Simulation summary

In4PAsSb2 [#82] / PBEsol / ΔH_f: -0.12 eV per atom
Nb2WB6 [R-3m] / HSE06 / ΔH_f: -0.56 eV per atom
AlGaSc4N6 [#38], on the lattice of Sc4InAlN6 / DSH / computed band gap: 1.98 eV
ScPdAs [F-43m] / MS2 / hole effective mass (harmonic mean over directions): 0.188 m₀
ordered BaS0.2Se0.8 [#71] / r2SCAN / a: 4.666 angstrom / b: 6.607 angstrom / lattice constant c: 23.35 angstrom / density: 4.773 g/cm³ / average distance from each atom to its closest neighbor: 3.282 angstrom / distance from sulfur to the closest atom in its first coordination shell: 3.242 angstrom
Nb2SrCa3O9 [#164] / HSE06 / mean atomic volume: 15.0 Å³ per atom
In4NAs2Bi [#160], on the lattice of In4NAs2Sb / r2SCAN / density of states within about 0.2 eV of the Fermi energy: 0.133 states/eV per atom
AlCoVLi [#216], +1.2% biaxial strain in the (001) plane / HSE06 / mean atomic volume: 11.7 Å³ per atom
MgYCu2 [P63/mmc] / SG4 / computed band gap: 0.00 eV
SrCa2P2 [P-3m1] / DD-RSH-CAM / computed band gap: 2.57 eV
Sr2SbBr [#141] / GLLB-SC / hole effective mass (harmonic mean over directions): 0.598 m₀
ordered AuBr0.5I0.5 [#113], +1% uniaxial strain along [110] / evGW0@r2SCAN / computed band gap: 2.62 eV
ZrTi2Pt3Si3 [P3m1], -2% biaxial strain in the (0001) plane / PET-OMat-S (machine-learned potential) / strain energy per atom: 13.27 meV/atom / average in-plane stress (tensile positive): -6.067 GPa
strontium metaniobate [#12] / HSE06 / computed band gap: 5.29 eV [observed: SrNb2O6 (P21/c): band gap = 4.18 eV (powder, UV-vis diffuse reflectance absorption edge)]
Pd3Cu5 [Cmmm], +1.6% uniaxial strain along [001] / PBEsol / lowest zone-center optical phonon frequency (negative if imaginary): 69.51 cm^-1
boron nitride [#187], +1.5% uniaxial strain along [0001] / r2SCAN+rVV10 / strain energy per atom: 0.222 meV/atom / tension-positive uniaxial stress: 0.518 GPa